rev-vdW-DF2 predicts that Ge2InSbTe5 in P3m1, No. 156 (-3% [1-100] uniaxial strain) has an E(ε) − E(0) of 3.967 meV atom⁻¹ and a longitudinal stress in uniaxial tension (+) or compression (−) of -1.353 GPa.

PET-MAD-S 1.6 (machine-learned potential) gives aluminum nitride in Fm-3m, No. 225 (+1.6% biaxial strain parallel to (111)) a cell volume per atom of 8 Å³/atom. Experimentally, unstrained AlN (P63mc) has a volume of 10.43 Å³/atom (diffraction).

r2SCAN meta-GGA gives PdNiSi in F-43m a D(E) averaged from about 0.2 eV below to about 0.2 eV above E_F of 0.547 states/eV per atom and an average v_F of 7.370 10⁵ m/s.

PBE0@PBE predicts that GaAl5N6 in P3m1, No. 156 has a calculated E_gap of 5.5 eV.

DFT (PBEsol) gives W2Ti2C3Si in P-3m1, No. 164 a calculated E_gap of 0.0 eV.

DFT (PBE) gives Mg6AlSn in P-6m2, No. 187 (+1.5% biaxial strain parallel to (11-20)) a lattice parameter a of 6.320 Å, a c of 5.233 Å, a calculated density of 2.710 g cm⁻³, an average nearest-neighbor distance of 3.081 Å, a min. Mg–1NN distance of 3.052 Å and a maximum first-shell Mg–neighbour separation r_max of 3.225 Å.

DFT (PBEsol) predicts that GdPt4In in F-43m, No. 216 (+0.75% biaxial strain parallel to (001)) has a D(E) averaged from about 0.2 eV below to about 0.2 eV above E_F of 0.569 states/eV per atom, a spin polarisation in the vicinity of the Fermi level of -1.41 %, a largest atomic spin magnetic moment of 6.915 Bohr magnetons, an E(ε) − E(0) of 1.312 meV atom⁻¹ and an average in-plane stress (tensile positive) of 1.530 GPa.

DFT (PBEsol) predicts that Hf3Si3N8 in R3, No. 146 has a lowest ω_opt(Γ) (< 0 if imaginary) of 83.18 1/cm, an ε_∞ (isotropic average) of 6.666, a static refractive index n(0) averaged over directions of 2.582 and a refractive index difference n_e − n_o of -0.066.

PET-OMAD-S (machine-learned potential) predicts that ordered Hf0.5Zr0.5C in R-3m, No. 166 (+4.5% shear deformation between [1-100] and [0001]) has an E(ε) − E(0) of 14.30 meV atom⁻¹ and a shear stress of 8.437 GPa.

rVV10 predicts that WNBr in P-6m2, No. 187 has a formation enthalpy of 0.2 eV/atom.

HSE06@PBE gives gamma-silicon nitride in Fd-3m, No. 227 ((001) in-plane biaxial strain of +1.6%, no out-of-plane cell relaxation) a calculated E_gap of 4.5 eV. In the lab, unstrained Si3N4 (γ, spinel, Fd-3m) shows a band gap of 5.05 eV.

r2SCAN meta-GGA predicts that R8 silicon has an energy relative to the lonsdaleite phase of 185.4 meV atom⁻¹.

DFT (PBE) predicts that ordered K0.75Na0.25Ag2 in P3m1, No. 156 has a calculated E_gap of 0.0 eV.

HSE06@PBE predicts that InAl2N3 in P63mc, No. 186 (+1.12% shear deformation between [1-100] and [0001]) has a calculated E_gap of 2.4 eV.

HSE03 predicts that Mg3CuZn2O6 in P3m1, No. 156 has a largest atomic spin magnetic moment of 0.779 Bohr magnetons.

DFT (PBEsol) predicts that In2Ga3AlAs6 in P3m1 (+1% biaxial strain in the (0001) plane) has a cell volume per atom of 25 Å³/atom.

PET-OMat-S (machine-learned potential) predicts that a sheet of Mo2SSe3 (+1.6% uniaxial strain along a shortest lattice vector) has an E(ε) − E(0) of 2.325 meV atom⁻¹ and a uniaxial stress (tension positive) of 1.474 N/m.

SevenNet-l3i5 (machine-learned potential) predicts that B1 zinc oxide has a Hill shear modulus of 60.03 GPa, a Hill Young's modulus E_H of 161.3 GPa, an elastic stiffness coefficient c11 of 227.9 GPa, an elastic stiffness coefficient c12 of 143.5 GPa, an elastic stiffness coefficient c44 of 76.05 GPa and a VRH Poisson's ratio of 0.343. As measured, ZnO (P63mc) has a Young's modulus of 123 GPa (298 K, isotropic average from single-crystal elastic constants). As measured, ZnO (hexagonal, P63mc) has a Poisson's ratio of 0.358 (polycrystal, 293 K). As measured, ZnO (wurtzite, P63mc) has a shear modulus of 46 GPa (single crystal, average computed from measured stiffnesses).

r2SCAN meta-GGA predicts that PtInAl in F-43m has a cell volume per atom of 20 Å³/atom.

DFT (PBEsol) gives Sr4HgCdGe2 in R-3m (-3% biaxial strain in the (11-20) plane) a c of 25.96 Å, a calculated density of 6.103 g cm⁻³, an average nearest-neighbor distance of 3.235 Å, a min. Ge–1NN distance of 3.228 Å, a maximum first-shell Ge–neighbour separation r_max of 3.369 Å and a strain along the (11-20) plane normal of 1.539 %.

SevenNet-0 (machine-learned potential) gives WAl3 in I4/mmm a lowest ω_opt(Γ) (< 0 if imaginary) of 99.46 1/cm.

DFT (PBEsol) predicts that TiSi in Cmmm (started as Amm2) has a D(E) averaged from about 0.2 eV below to about 0.2 eV above E_F of 0.541 states/eV per atom.

rigid-ion Morse (force field) predicts that BaSr2Sn3O9 in P-3m1, No. 164 has a B_0 of 155 GPa.

DFT (PBE) predicts that ScTaGe4 in F222, No. 22 (+0.8% [100] uniaxial strain) has a lattice parameter a of 5.202 Å, a lattice constant b of 8.822 Å, a c of 9.029 Å, a calculated density of 8.277 g cm⁻³, an average nearest-neighbor distance of 2.700 Å and a min. Sc–1NN distance of 2.709 Å.

DFT (PBE) gives InAl2As3 in P3m1, No. 156 a B_0 of 61 GPa.

HSE06 hybrid DFT gives a 2D sheet of ZnSnBr6 (under an in-plane biaxial strain of +2%) an ionization potential (IP) of 8.0 eV.

PBE+D3(BJ) gives 4H(b)-tantalum diselenide (-3.6% biaxial strain parallel to (0001)) a cell volume per atom of 20 Å³/atom. As measured, unstrained TaSe2 (P63/mmc) has a volume of 21.67 Å³/atom (diffraction).

r²SCAN+rVV10 gives HfSn2GeO8 in Pm, No. 6 a Hill shear modulus of 46.52 GPa, a Hill Young's modulus E_H of 128.7 GPa, a VRH Poisson's ratio of 0.383, a polycrystalline longitudinal sound velocity of 6.080 km s⁻¹ and a transverse wave speed c_T in a polycrystalline solid of 2.649 km s⁻¹.

r2SCAN meta-GGA gives VTiC2 in P-6m2, No. 187 a cell volume per atom of 10 Å³/atom.

PET-MAD-S 1.6+D3(BJ) (machine-learned potential) predicts that Li2TiWF12 in R-3m, No. 166 (+1.5% biaxial strain parallel to (0001)) has an E(ε) − E(0) of 1.191 meV atom⁻¹ and an average in-plane stress (tensile positive) of 0.814 GPa.

r2SCAN meta-GGA gives Ge3Si8C in Cm, No. 8 (-1.5% [100] uniaxial strain) a lattice parameter a of 8.752 Å, a lattice constant b of 3.771 Å, a c of 14.97 Å, a calculated density of 3.192 g cm⁻³, an average nearest-neighbor distance of 2.219 Å and a min. C–1NN distance of 1.944 Å.

r2SCAN meta-GGA gives Au3Bi in Fm-3m, No. 225 (remark: doubtful) a D(E) averaged from about 0.2 eV below to about 0.2 eV above E_F of 0.408 states/eV per atom.